{"formula": "CrP (chromium phosphide)", "sg": "#194", "xc": "vdW-DF2", "theoretical band gap [eV]": 0.00}
{"formula": "PbSnSe2 (lead tin selenide)", "sg": "#160", "xc": "HSE", "theoretical band gap [eV]": 0.89}
{"formula": "wurtzite MgS", "xc": "GLLB-SC", "theoretical band gap [eV]": 6.30}
{"formula": "SnSb (tin antimonide)", "sg": "#53", "case": "superlattice period 2 + 2", "xc": "HSE", "theoretical band gap [eV]": 0.00, "lab value": "SnSb (alloy, R-3m): band gap 0 eV (metallic, no gap)"}
{"formula": "Ba2Co3Rh3Pb4 intermetallic", "sg": "#191", "case": "superlattice period 1 + 1", "xc": "GGA-PBEsol", "theoretical band gap [eV]": 0.00}
{"formula": "GdErB3C2", "sg": "#38", "case": "superlattice period 1 + 1", "xc": "HISS", "theoretical band gap [eV]": 0.00}
{"formula": "GeSb2Se4", "case": "sheet, two layers, turned 180°, Se over Ge", "xc": "HSE", "theoretical band gap [eV]": 0.00}
{"formula": "hexagonal CdSe", "xc": "GLLB-SC", "theoretical band gap [eV]": 1.45, "lab value": "band gap 1.8 eV (hexagonal)"}
{"formula": "SrNiRuSi2 (strontium nickel ruthenium silicide)", "sg": "#119", "xc": "r²SCAN", "theoretical band gap [eV]": 0.00}
{"formula": "Ta4ReWCr2 intermetallic", "sg": "#25", "xc": "GGA-PBEsol", "theoretical band gap [eV]": 0.00}
{"formula": "RbKBa2P2", "sg": "P-4m2", "case": "1 + 1 superlattice", "xc": "DD-RSH-CAM", "theoretical band gap [eV]": 1.94}
{"formula": "TaVCo2Ni2Si6", "sg": "#6", "case": "superlattice period 1 + 1", "xc": "WC", "remark": "doubtful: the gap is so narrow that the bands may be crossed or inverted", "theoretical band gap [eV]": 0.04}
{"formula": "Ti2Cu3 intermetallic", "sg": "#139", "xc": "HSEsol", "theoretical band gap [eV]": 0.00}
{"formula": "hexagonal Gd2O3", "xc": "HSE", "remark": "doubtful: the k-points may have missed a band edge, or a crossing of bands", "theoretical band gap [eV]": 5.58, "lab value": "Gd2O3 (Ia-3): band gap 5.6 eV"}
{"formula": "HfZrSSe3", "sg": "Pm", "xc": "DFT-LDA", "remark": "doubtful: the gap is so narrow that the bands may be crossed or inverted", "theoretical band gap [eV]": 0.06}
{"formula": "Rh2BiSbS2", "sg": "P21", "case": "4 + 4 superlattice", "xc": "r2SCANh", "theoretical band gap [eV]": 1.29}
{"formula": "Nb3TaTiMo2 intermetallic", "sg": "#166", "case": "superlattice period 2 + 2", "xc": "HISS", "theoretical band gap [eV]": 0.00}
{"formula": "Au", "sg": "P6/mmm", "xc": "HSE", "theoretical band gap [eV]": 0.00, "lab value": "Au (Fm-3m): band gap 0 eV (a metal, no gap)"}
{"formula": "Zr2Ti2Mn3Rh intermetallic", "sg": "#99", "case": "superlattice period 2 + 2", "xc": "WC", "theoretical band gap [eV]": 0.00}
{"formula": "Zr3Sn intermetallic", "sg": "#194", "xc": "r2SCAN-L", "theoretical band gap [eV]": 0.00, "lab value": "Zr3Sn (A15, Pm-3n): band gap 0 eV (a metal, no gap)"}
{"formula": "ScPd intermetallic", "sg": "#221", "xc": "r²SCAN", "theoretical band gap [eV]": 0.00, "lab value": "band gap 0 eV (CsCl type, a metal, no gap)"}
{"formula": "VCuIn intermetallic", "sg": "#129", "xc": "OFR2", "theoretical band gap [eV]": 0.00}
{"formula": "EuZnSi (europium zinc silicide)", "sg": "#194", "xc": "GGA-PBEsol", "theoretical band gap [eV]": 0.00}
{"formula": "YbPt2As2 (ytterbium platinum arsenide)", "sg": "#69", "xc": "MS-B86bl", "remark": "4f levels left out", "theoretical band gap [eV]": 0.00}
{"formula": "Sn2Cd2SeSTe2", "sg": "#6", "xc": "rev-vdW-DF2", "theoretical band gap [eV]": 0.00}
{"formula": "chalcopyrite MgSiAs2", "sg": "#122", "xc": "RS-DDH", "theoretical band gap [eV]": 1.82, "lab value": "optical gap 1.83 eV (at an unstated temperature)"}
{"formula": "Ti3Sn intermetallic", "sg": "#221", "xc": "TPSS", "theoretical band gap [eV]": 0.00}
{"formula": "CaIrPtSiGe", "sg": "#11", "case": "superlattice period 2 + 2", "xc": "HSE12s", "theoretical band gap [eV]": 0.00}
{"formula": "ordered Cr2Al0.5Ga0.5", "sg": "#123", "case": "superlattice period 1 + 1", "xc": "r2SCAN+SOC", "remark": "doubtful", "theoretical band gap [eV]": 0.00}
{"formula": "rock-salt PbSe", "sg": "Fm-3m", "xc": "evGW@r2SCAN", "theoretical band gap [eV]": 0.81, "lab value": "band gap 0.26 eV (rocksalt, direct)"}
{"formula": "Hg5ZnSe2Te4", "sg": "#156", "xc": "HSE", "theoretical band gap [eV]": 0.00}
{"formula": "Cu2AlGaS4 (copper aluminum gallium sulfide)", "sg": "#17", "case": "superlattice period 2 + 2", "xc": "r²SCAN", "theoretical band gap [eV]": 1.68}